[PBE] SiSn [P3m1], -1.5% biaxial strain in the (0001) plane: cell volume per atom = 27.3 Å³/atom
[MACE-MPA-0 (machine-learned potential)] TaMoN2 [P63/mmc, hexagonal], ε_biax = +1.5% in the (10-10) plane: cell volume per atom = 10.8 Å³/atom
[LDA] ordered In0.25Ga0.75P [R3m, rhombohedral] (remark: doubtful: it includes the strain energy of another functional's geometry): heat of formation = -0.33 eV atom⁻¹
[PBEsol] Rb2Ca2Cl5Br [Cmmm, orthorhombic] (remark: without LO-TO splitting): ω_max(Γ) = 279 1/cm
[optB88-vdW] Pb2TiSnO6 [P4/mmm], P4/mmm order with 67% unlike pairs: computed Eg = 1.95 eV
[WC] Bi-I, applied [0001]–[11-20] shear of +4.5% (remark: doubtful: the average over energy may be far from the value at the Fermi level itself, and can even change the other way): density of states within about 0.2 eV of the Fermi energy = 0.093 states/eV per atom
[PBE] La2PtAlGe2 [Imm2, orthorhombic]: cell volume per atom = 23.6 Å³/atom
[PBE] Ni3Sn4 [C2/m, monoclinic]: cell length a = 12.31 angstrom, lattice constant b = 4.099 angstrom, lattice parameter c = 5.272 angstrom, crystal density = 8.415 g/cm^3, mean nearest-neighbor separation = 2.612 angstrom, angle β between the conventional lattice vectors a and c = 105.1 degrees [measured: a = 12.214, b = 4.06, c = 5.219 Å (diffraction, on the paper's own axes), density 8.64 g/cm³]
[PBEsol] Li2AuZnCd4 [R3m, rhombohedral]: heat of formation = -0.19 eV atom⁻¹
[PBE] BaTiO3 [Amm2, orthorhombic], ε_biax = -1.5% in the (010) plane: maximum first-shell bond length around barium = 3.016 angstrom, perpendicular strain ε⊥ along the (010) normal = 0.642 %
[BLYP] NiSi [P63/mmc], started as wurtzite: heat of formation = 0.02 eV atom⁻¹ [measured: NiSi (Pnma): formation enthalpy -86.1 kJ/mol (298 K)]
[PET-OMat-S (machine-learned potential)] Ni3Ge2 [P-6m2]: heat of formation = -0.26 eV atom⁻¹
[PBE] InCu7O4 [P2/m], +3% biaxial strain in the (100) plane, other dimensions held: mean nearest-neighbor separation = 1.952 angstrom, minimum first-shell coordination distance d_min of Cu = 1.875 angstrom, maximum first-shell bond length around copper = 1.935 angstrom
[HSE06] VNbO4 [P21, monoclinic]: net spin moment = 0.33 μB/atom
[PBEsol] NaNCO [R3m, rhombohedral]: cell volume per atom = 14.2 Å³/atom [measured: volume 13.93 Å³/atom (diffraction)]
[GFN1-xTB (tight binding)] Ge3C [P-4m2, tetragonal]: Hill-averaged shear modulus GH = 46.61 GPa, E_VRH = 120.3 GPa, elastic stiffness coefficient c11 = 163.2 GPa, elastic stiffness coefficient c12 = 57.38 GPa, elastic stiffness coefficient c13 = 66.86 GPa, elastic stiffness coefficient c33 = 152.0 GPa
[PBEsol+D3(BJ)] Bi4Te3SSe2 [Pm, monoclinic], uniaxial [001] strain of -1%: computed direct gap Eg,dir = 0.519 eV
[LDA] CoPtPdMn [Pmmm, orthorhombic] (remark: not the ground state): net spin moment = 1.44 μB/atom
[PBE] Ni3ZnN [Pm-3m, cubic]: crystal density = 7.932 g/cm^3, mean nearest-neighbor separation = 2.040 angstrom, cell length a = 3.768 angstrom, mean bond length between the Ni site and its 2 nearest neighbours = 1.884 angstrom [measured: a = 3.765 Å (298 K, powder X-ray diffraction)]
[PBEsol] cuprite (Cu2O), uniaxial [110] strain of +2%, laterally clamped: hole effective mass (harmonic mean over directions) = 0.384 mₑ, uniaxial stress (tension positive) = 2.653 GPa [measured: unstrained Cu2O (cuprite, Pn-3m): hole mass 0.58 m_e]
[PBEsol] Zn3PAs [Cmme], at 16 GPa: cell volume per atom = 16.1 Å³/atom
[rVV10] α-SnSe, applied [001]–[100] shear of +1.2%: mean nearest-neighbor separation = 2.813 angstrom, minimum first-shell coordination distance d_min of Sn = 2.811 angstrom, maximum first-shell bond length around tin = 2.854 angstrom
[B3LYP] HfTiO4 [P-421m], -1% uniaxial strain along [100]: computed direct gap Eg,dir = 4.202 eV
[PBE] Fe3Ni3C2 [C2], -3% uniaxial strain along [001]: density of states within about 0.2 eV of the Fermi energy = 0.739 states/eV per atom, near-EF spin polarization = -31.82 %, largest on-site spin moment = 2.185 μ_B